Simulation summary

| Formula | Space group | Functional | Theoretical band gap [eV] | measured |
|---|---|---|---|---|
| CdZn3S4 | No. 215 | HSE06+D3 | 3.04 | Cd0.25Zn0.75S (alloy, P63mc): band gap 3.2 eV (film, optical absorption) |
| ZnGa2GeN4 | No. 121 | G0W0 with spin-orbit coupling | 3.24 | ZnGa2GeN4 (alloy, P63mc): band gap 3.02 eV |
| yavapaiite-type BaGe(PO4)2 | C2/m | TASK | 6.51 | - |
| YGa | Cmcm | r²SCAN+rVV10 | 0.00 | - |